First-principles data

MACE-MPA-0 (machine-learned potential) predicts that HfZr3Ni2Ge2Si2 [Cm] (-3% biaxial strain in the (010) plane) has an atomic volume of 15.9 Å3/atom.
PBEsol predicts that TiNi₄Al₅ [P4/mmm, No. 123] (+1% (001) biaxial strain) has an atomic volume of 12.6 Å3/atom.
PET-OMat-S (machine-learned potential) predicts that FeCo₂Ga₄ [I4/mmm, No. 139] (+1.2% (001) biaxial strain) has an atomic volume of 13.6 Å3/atom.
LDA gives Ca₂BiI [P3m1, No. 156] an atomic volume of 37.3 Å3/atom.
OFR2 predicts that AlAu₅P [P4/mmm, No. 123] has an atomic volume of 17.3 Å3/atom.
r2SCAN gives ordered InZrSe₁.₅S₁.₅ [Pm, No. 6] (+3% (001) biaxial strain) an atomic volume of 26.1 Å3/atom.
PET-OMAD-S (machine-learned potential) gives V2GaSi [P63/mmc] an atomic volume of 14.7 Å3/atom.
HSE06 gives Pt₄GeS₅ [R3̄m, No. 166] an atomic volume of 16.0 Å3/atom.
In the lab, BaHgSn (P63/mmc) shows a volume of 33.17 Å³/atom (diffraction). SevenNet-0 (machine-learned potential) gives BaHgSn [P6₃/mmc, No. 194] an atomic volume of 34.8 Å3/atom.
MACE-MPA-0 (machine-learned potential) predicts that La₆AgAuO₁₂ [C2/m, No. 12] (-4.5% (001) biaxial strain) has an atomic volume of 15.4 Å3/atom.
PET-OMat-S (machine-learned potential) gives Hf2TiPd4P4 [Pm] (-0.75% uniaxial strain along [001]) an atomic volume of 16.3 Å3/atom.
In the lab, unstrained Ag7Zr6F31 (R-3) shows a volume of 12.61 Å³/atom (diffraction). PET-OMat-S (machine-learned potential) gives Ag₇Zr₆F₃₁ [R3̄, No. 148] (-1% [112̄0] uniaxial strain) an atomic volume of 13.0 Å3/atom.
As measured, ZrO2 (P21/c) has a volume of 11.73 Å³/atom (298 K, diffraction). r2SCAN predicts that antipolar orthorhombic ZrO₂ has an atomic volume of 11.3 Å3/atom.
PBEsol predicts that MnFe₂PtNi₄ [P4/mmm, No. 123] has an atomic volume of 11.5 Å3/atom.
r2SCAN gives PdSn₅Sb₄ [I4/mmm, No. 139] an atomic volume of 27.2 Å3/atom.
LDA predicts that B₂Se₃ [P3₁21, No. 152] has an atomic volume of 20.0 Å3/atom.